Computed values

Formula  Symmetry  System  Functional  Remark  Result  experiment
In3AlN3Sb  Cm, no. 8  -  LDA  -  atomic volume 17.2 Å^3/atom  -
Au3NbSe2Te2  Cmm2, no. 35  -  PET-OMAD-S (machine-learned potential)  -  B0 32 GPa  -
SrCaAuGa  R3m, no. 160  -  SevenNet-l3i5 (machine-learned potential)  -  atomic volume 34.5 Å^3/atom  -
LaPdCuZn  R3m, no. 160  -  PBEsol  -  B0 83 GPa  -
TlCdRhCl6  P312, no. 149  +1% (10-10) biaxial strain  GW (G0W0 from PBEsol)  -  calculated Eg^dir 3.363 eV  -
AgCuF6  R-3, no. 148  +2.4% (11-20) biaxial strain  HSE06  -  maximum atom-resolved spin moment 1.241 μB; ⟨σ∥⟩ (tension positive) 2.333 GPa  -
ordered Ga0.5Al0.5P  Pmm2, no. 25  -  r2SCAN  -  wavenumber of the lowest-lying optical phonon at the Brillouin zone centre (negative if imaginary) 83.39 cm⁻¹; ε∞ (isotropic average) 8.288; isotropically averaged refractive index n(λ → ∞) 2.879  -
PrFe2  Fd-3m, no. 227  -  mTASK  doubtful: the run may have ended in a false, metastable or unconverged electronic or spin state  mean density of states in a window of roughly ±0.2 eV centred on EF 1.973 states/eV per atom; spin polarization near the Fermi level 47.91 %; maximum atom-resolved spin moment 2.439 μB  -
SrTiPt  P4/nmm, no. 129  -  PBEsol+DMFT  -  calculated energy band gap 0.00 eV  -
Ga2AlP2As  I-4m2, no. 119  P = 4 GPa  PET-OMat-S (machine-learned potential)  -  average lattice thermal conductivity at 300 K 28.05 W m-1 K-1; lattice thermal conductivity perpendicular to the c axis at 300 K 30.85 W m-1 K-1; κl,avg (300 K, no isotope scattering) 28.47 W m-1 K-1  -
Bi2STeCl2  P3m1  -1% uniaxial strain along [0001]  r2SCAN+D3(BJ)  -  wavenumber of the lowest-lying optical phonon at the Brillouin zone centre (negative if imaginary) 21.23 cm⁻¹  -
Ga2Al2PSb3  Pmm2  on the lattice of Ga2Al2PAs3  HISS  -  calculated Eg^dir 1.048 eV  -
ordered Sr0.5Ca0.5RhGe  P4mm, no. 99  -  vdW-DF2  -  mean density of states in a window of roughly ±0.2 eV centred on EF 0.626 states/eV per atom  -
ordered PbS0.2Se0.8  R3m, no. 160  -  HSE06  -  calculated Eg^dir 1.937 eV; harmonic mean of the directional hole effective masses 0.578 mₑ  -
CaHOF  R3m  +0.8% biaxial strain in the (0001) plane  r2SCAN  -  atomic volume 13.8 Å^3/atom  -
Ga3Al2N4P  Cm, no. 8  -  PET-OMat-S (machine-learned potential)  -  Voigt–Reuss–Hill shear modulus 82.11 GPa; Hill-averaged Young's modulus 206.7 GPa; polycrystalline Poisson's ratio ν (Hill average) 0.258; Vickers hardness predicted by an empirical model 12.40 GPa; polycrystalline P-wave velocity 7.423 km s⁻¹; transverse acoustic velocity vT in polycrystalline form 4.237 km s⁻¹  -
AcCuTeO6  P312, no. 149  -  MACE-MPA-0 (machine-learned potential)  -  Voigt–Reuss–Hill shear modulus 39.94 GPa; Hill-averaged Young's modulus 107.0 GPa; second-order elastic constant C11 187.0 GPa; second-order elastic constant C12 97.94 GPa; second-order elastic constant C13 72.87 GPa; second-order elastic constant C33 153.8 GPa  -
CdMgPtSb  F-43m, no. 216  -  r2SCAN  -  ΔEf -0.11 eV/atom  -
Ca3N2  P-3m1, no. 164  -  LDA+SOC  -  calculated energy band gap 1.81 eV  Ca3N2 (α, anti-bixbyite, Ia-3): band gap = 1.55 eV
Sn3Cu2In  P-6m2, no. 187  at the lattice parameters of Ag3Cu2In  r2SCAN+SOC  -  calculated energy band gap 0.00 eV  -
Na2CdBr4  Cmmm, no. 65  -  PBEsol+D3(BJ)  -  Voigt–Reuss–Hill shear modulus 11.12 GPa; Hill-averaged Young's modulus 27.80 GPa; polycrystalline Poisson's ratio ν (Hill average) 0.250; polycrystalline P-wave velocity 2.808 km s⁻¹; transverse acoustic velocity vT in polycrystalline form 1.622 km s⁻¹  -
S  P3221  +1.2% shear strain between [1-100] and [11-20]  r2SCAN+D3(BJ)  -  calculated Eg^dir 2.341 eV  -
Nb2TaC3  Immm, no. 71  -  PBEsol  -  ΔEf -0.66 eV/atom  -
Ta  Im-3m, no. 229  -  HSE06  -  atomic volume 18.1 Å^3/atom  volume = 18.06 Å³/atom (diffraction)